Q: What does r²SCAN give for Au4GaAl7 (R3m) (remark: doubtful: it includes the strain energy of another functional's geometry)?
A: The heat of formation is -0.46 eV per atom.

Task: estimate the SevenNet-l3i5 (machine-learned potential) result for ZrSiO4 (No. 65).
Answer: volume per atom 10.7 Å3/atom
Measurements on ZrSiO4 (I41/amd) find a volume of 10.94 Å³/atom (diffraction).

Q: What does PBE+D3(BJ) give for ordered GaSe0.25S0.75 (No. 156) (+1% biaxial strain in the (0001) plane)?
A: The directionally averaged hole effective mass (harmonic mean) is 0.338 m₀, the strain energy E_s is 1.456 meV atom⁻¹ and the mean biaxial stress (tension positive) is 1.216 GPa.

Q: What does PBE give for SnO2 (No. 180)?
A: The volume per atom is 23.3 Å3/atom.
Experiment gives SnO2 (P42/mnm) a volume of 11.92 Å³/atom (diffraction).

Task: estimate the rev-vdW-DF2 result for Sn7PbO8 (No. 8).
Answer: heat of formation -1.32 eV per atom

Q: What does PBEsol give for Hg2Cd2S3Se (P3m1) (-1% biaxial strain in the (11-20) plane)?
A: The volume per atom is 25.8 Å3/atom.

Task: estimate the PBE result for RbCdF3 (Pm-3m).
Answer: volume per atom 18.3 Å3/atom

Task: estimate the LDA result for InAl2As3 (No. 119).
Answer: calculated E_g 1.17 eV

Q: What does PBE0@PBE give for an isolated sheet of SnPtSe4 (-1.2% uniaxial strain in its plane, at right angles to a shortest lattice vector)?
A: The electron affinity (EA) is 4.22 eV.

Q: What does PBE+U give for IrNiO4 (No. 65)?
A: The net magnetic moment μ is 0.26 Bohr magnetons per atom.

Q: What does PBEsol give for HfTa3C4 (No. 12) (+2% biaxial strain in the (100) plane)?
A: The volume per atom is 11.5 Å3/atom.

Q: What does PBE+D3(BJ) give for Ga4Se3S (P3m1) (-2% biaxial strain in the (0001) plane)?
A: The volume per atom is 23.1 Å3/atom.

Task: estimate the PBE result for Sn3Se2Te4 (No. 156).
Answer: calculated E_g 0.00 eV

Task: estimate the PET-OMat-S (machine-learned potential) result for NiV2O6 (No. 2) (-2% uniaxial strain along [001]).
Answer: volume per atom 11.3 Å3/atom
Experimentally, unstrained NiV2O6 (P-1) has a volume of 10.88 Å³/atom (diffraction).

Task: estimate the PET-OMat-S (machine-learned potential) result for CoNiSnSi (No. 99).
Answer: volume per atom 14.1 Å3/atom

Q: What does PBE give for Zr6CoAlSb (No. 189) (remark: doubtful: it includes the strain energy of another functional's geometry)?
A: The heat of formation is -0.44 eV per atom.